Computed values

HSE predicts that the (001) surface of BaIrIn2 (Cmcm) (12.1 Å film) has an electron work function of 3.41 eV.

GGA-PBEsol predicts that a (010)-oriented SrSb₂ surface (P2₁/m) (8.7 Å thick) has a nearest-neighbor distance averaged over all atoms of 2.987 Å, a slab thickness between the outermost nuclei of 6.954 Å and a min. internuclear distance of 2.824 Å.

r²SCAN-L gives Ag substituting for Au in Be12Au (I4/mmm) (1 in 4) an electronic density of states near the Fermi level (within about 0.4 eV) of 0.245 states/eV per atom.

GGA-PBEsol predicts that rh-diindium trioxide has an average volume per atom of 12.8 A^3/atom. Experiment gives In2O3 (R-3c) a volume of 12.61 Å³/atom (diffraction).

r²SCAN predicts that the (101) surface of IrIn2 (I4/mcm) (8.5 Å film) has an electronic density of states near the Fermi level (within about 0.2 eV) of 0.579 states/eV per atom.

DFT-LDA predicts that the (010) surface of Ca2Zn3Al (Cm) (4.5 Å film) has an electron work function of 3.30 eV.

r²SCAN+rVV10 gives a Zn substitutional on Cu in Cu₂HgSiS₂Te₂ (C2) (sublattice concentration 1/8) a calculated widest gap in the density of states around EF of 0.293 eV and a calculated gap between the highest occupied and lowest unoccupied levels of 0.000 eV.

r²SCAN predicts that a Bi substitutional on Al in V₃Al (Pm3̄n) (sublattice concentration 1/8) has an electronic density of states near the Fermi level (within about 0.4 eV) of 1.166 states/eV per atom, an electron spin polarization in an energy window around EF of -17.73 % and a largest on-site spin moment of 0.538 μB.

EAM (force field) gives a (101̄0)-oriented CoAl₃ surface (P3̄m1) (14.6 Å thick) a surface energy of 1.51 J/m^2.

HSE gives the neutral Zn vacancy in BaCaZnSb₂ (Cmc2₁) (periodic cell with 30 atoms) (remark: doubtful: the k-mesh, or the interpolation on it, may be too coarse) a calculated widest gap in the density of states around EF of 0.418 eV.

GW (G0W0@PBE) gives a two-dimensional crystal of ordered W₀.₅Mo₀.₅S₁.₅Te₀.₅ (Pm) (thickness 1 layer) a calculated band gap Eg of 2.31 eV.

TASK gives HfPt₂Si₂ (I4/mmm) an electronic density of states near the Fermi level (within about 0.2 eV) of 0.466 states/eV per atom.

MS0 predicts that a neutral La vacancy in LaN2 (I4/mmm) (24-atom cell) has an electronic density of states near the Fermi level (within about 0.4 eV) of 0.561 states/eV per atom.

r²SCAN predicts that a Br substitutional on O (next to 2 Ba and 4 Sr) in ordered Ba₀.₂₅Sr₀.₇₅O (Pm3̄m) (sublattice concentration 1/16) has a unit-cell parameter a of 5.344 Å, a mean dopant–neighbour distance over the 6 closest atoms of 2.916 Å and an atomic volume change ΔΩ/Ω0 of 4.190 %.

DFT-LDA predicts that a Se substitutional on Te (next to 3 Hf) in a sheet of ordered Hf₀.₇₅Ti₀.₂₅Te₂ (sublattice concentration 1/24) has a calculated gap between the highest occupied and lowest unoccupied levels of 0.000 eV.

GGA-PBEsol gives NiCu₂Si (I4̄m2) an elastic modulus C13 of 180.1 GPa, an elastic modulus C33 of 230.5 GPa, an elastic modulus C44 of 87.74 GPa, a Poisson's ratio (Hill) of 0.366, a longitudinal wave velocity of the polycrystalline aggregate of 5.794 km s⁻¹ and a transverse wave speed cT in a polycrystalline solid of 2.659 km s⁻¹.